Simulation summary

At the r2SCAN level, orthorhombic HfMoAs2 (space group Imm2, orthorhombic) shows a density of electronic states g(E) within roughly 0.4 eV on either side of the Fermi level of 0.236 states/eV per atom. At the WC level, Mn6MgInC2 (space group Fm-3m) shows a density of electronic states g(E) within roughly 0.4 eV on either side of the Fermi level of 0.928 states/eV per atom, a spin polarization ratio near the Fermi energy of -28.23 % and a largest single-site spin moment (m_max) of 1.506 μ_B. According to GFN1-xTB (tight binding), B substituting for C (site 3 of 4) in trigonal Si2CGe (space group P3m1, trigonal) (site fraction 1/12) has a density of electronic states g(E) within roughly 0.4 eV on either side of the Fermi level of 0.123 states/eV per atom. At the PBEsol level, H substituting for O (site 2 of 5) in tetragonal W3ReO12 (space group P4/mmm, tetragonal) (site fraction 1/24) shows a density of electronic states g(E) within roughly 0.4 eV on either side of the Fermi level of 0.152 states/eV per atom. According to LDA, Ti4GaC2Bi (space group P-6m2) has a density of electronic states g(E) within roughly 0.4 eV on either side of the Fermi level of 0.561 states/eV per atom. At the r2SCAN+D3(BJ)-ATM level, neutral Re on the Si site (6-fold site) in hexagonal TiReSi (space group P-62m, hexagonal) (27 atoms per supercell) shows a density of electronic states g(E) within roughly 0.4 eV on either side of the Fermi level of 0.338 states/eV per atom. According to PBEsol, a neutral vacant Ag site (site 1 of 4) in trigonal AgAl (space group P3m1, trigonal) (32 atoms per supercell) has a density of electronic states g(E) within roughly 0.4 eV on either side of the Fermi level of 0.343 states/eV per atom. According to PBE, CoRh2Al3 (space group P-3m1) (remark: doubtful) has a density of electronic states g(E) within roughly 0.4 eV on either side of the Fermi level of 0.357 states/eV per atom. According to r2SCAN, rhombohedral Ti3NbCN3 (space group R3m, rhombohedral) has a density of electronic states g(E) within roughly 0.4 eV on either side of the Fermi level of 0.365 states/eV per atom. At the PBE level, a neutral vacant Ir site in tetragonal IrPdGe (space group P4/nmm, tetragonal) (24 atoms per supercell) (remark: doubtful: the average over energy may be far from the value at the Fermi level itself, and can even change the other way) shows a density of electronic states g(E) within roughly 0.4 eV on either side of the Fermi level of 0.612 states/eV per atom. At the LDA level, YRu3B2 (space group Cmmm) (under -1.6% of biaxial strain in the (10-10) plane) shows a density of electronic states g(E) within roughly 0.4 eV on either side of the Fermi level of 0.626 states/eV per atom. At the SCAN level, trigonal NaCu4S2O2 (space group P3m1, trigonal) shows a density of electronic states g(E) within roughly 0.4 eV on either side of the Fermi level of 0.329 states/eV per atom. At the PBE+D3 level, In substituting for Si in HgSiN2 (space group R3m) (1 in 7) (remark: doubtful: the average over energy may be far from the value at the Fermi level itself, and can even change the other way) shows a density of electronic states g(E) within roughly 0.4 eV on either side of the Fermi level of 0.201 states/eV per atom. According to PBE, Ga substituting for Si in tetragonal WSi2 (25% Ga doping) has a density of electronic states g(E) within roughly 0.4 eV on either side of the Fermi level of 0.280 states/eV per atom. At the SCAN level, orthorhombic NbTi3Si2Ge2 (space group Pmmm, orthorhombic) shows a density of electronic states g(E) within roughly 0.4 eV on either side of the Fermi level of 0.524 states/eV per atom. At the r2SCAN level, monoclinic ordered TiSi0.5Ge0.5 (space group C2/m, monoclinic) shows a density of electronic states g(E) within roughly 0.4 eV on either side of the Fermi level of 0.569 states/eV per atom. At the PBEsol level, tetragonal RuCoAl2 (space group P4/mmm, tetragonal) shows a density of electronic states g(E) within roughly 0.4 eV on either side of the Fermi level of 0.578 states/eV per atom. At the LDA level, a neutral Cu vacancy in theta-Al2Cu (space group I4/mcm) (24-atom cell) shows a density of electronic states g(E) within roughly 0.4 eV on either side of the Fermi level of 0.366 states/eV per atom. According to r2SCAN+rVV10, a neutral vacant Sn site (next to 3 S and 3 Te) in trigonal ordered SnS1.5Te0.5 (space group P3m1, trigonal) (24 atoms per supercell) has a density of electronic states g(E) within roughly 0.4 eV on either side of the Fermi level of 0.139 states/eV per atom. At the rev-vdW-DF2 level, monoclinic NbW3Se7S (space group Pm, monoclinic) shows a density of electronic states g(E) within roughly 0.4 eV on either side of the Fermi level of 0.381 states/eV per atom. At the PBE+D3 level, a neutral vacant Ge site (next to 3 C) in hexagonal Ge3C (space group P6_3mc, hexagonal) (32 atoms per supercell) (remark: doubtful) shows a density of electronic states g(E) within roughly 0.4 eV on either side of the Fermi level of 0.195 states/eV per atom. According to LDA, cubic Co (space group Fm-3m, cubic) has a density of electronic states g(E) within roughly 0.4 eV on either side of the Fermi level of 1.308 states/eV per atom, a spin polarization ratio near the Fermi energy of -38.50 %, an isotropic shear modulus μ (Hill approximation) of 125.5 GPa, a modulus of elasticity (Hill average) of 325.8 GPa, a C11 of 366.5 GPa and a C12 of 220.4 GPa. Experimentally, it has a Young's modulus of 199.7 GPa (β (fcc), 298 K), a C11 of 225 GPa (298 K) and a C12 of 160 GPa (298 K). Experimentally, Co (ε, hcp, P63/mmc) has a shear modulus of 77.3 GPa. At the PBEsol level, orthorhombic Sr3Ca3Au2ZnHg (space group Amm2, orthorhombic) shows a density of electronic states g(E) within roughly 0.4 eV on either side of the Fermi level of 0.692 states/eV per atom and a mixing energy relative to Sr3Ca3Au2Hg2 and Sr3Ca3Au2Zn2 in the Amm2 structure of 0.483 meV per atom. At the r2SCAN level, rhombohedral ZrTa4C5 (space group R-3m, rhombohedral) shows a density of electronic states g(E) within roughly 0.4 eV on either side of the Fermi level of 0.281 states/eV per atom. At the PBE level, tetragonal IrO2 (space group P4_2/mnm, tetragonal) shows a density of electronic states g(E) within roughly 0.4 eV on either side of the Fermi level of 0.468 states/eV per atom. At the PBEsol level, Sn substituting for Si (next to 4 Al, 1 Si and 5 W) in tetragonal W2AlSi3 (space group P4mm, tetragonal) (site fraction 1/12) shows a density of electronic states g(E) within roughly 0.4 eV on either side of the Fermi level of 0.344 states/eV per atom. At the optB88-vdW level, Ge3Bi2Te6 (space group Cm) shows a density of electronic states g(E) within roughly 0.4 eV on either side of the Fermi level of 0.201 states/eV per atom. At the r2SCAN level, a neutral V vacancy in VPtSi (space group F-43m) (24-atom cell) (remark: doubtful) shows a density of electronic states g(E) within roughly 0.4 eV on either side of the Fermi level of 0.490 states/eV per atom, a spin polarization ratio near the Fermi energy of 70.93 %, a total magnetization of the cell of 3 μ_B and a largest single-site spin moment (m_max) of 0.712 μ_B. At the TPSS level, Sb substituting for W in WMoN2 (space group Pmm2) (12.5% Sb) shows a density of electronic states g(E) within roughly 0.4 eV on either side of the Fermi level of 0.484 states/eV per atom. At the LDA level, rhombohedral NaTiO2 (space group R3m, rhombohedral) shows a density of electronic states g(E) within roughly 0.4 eV on either side of the Fermi level of 0.481 states/eV per atom. According to r2SCAN+D3(BJ), tetragonal In2BiP (space group P4mm, tetragonal) has a density of electronic states g(E) within roughly 0.4 eV on either side of the Fermi level of 0.253 states/eV per atom. According to PBEsol, hexagonal MgCo6Si6 (space group P6/mmm, hexagonal) has a density of electronic states g(E) within roughly 0.4 eV on either side of the Fermi level of 0.470 states/eV per atom.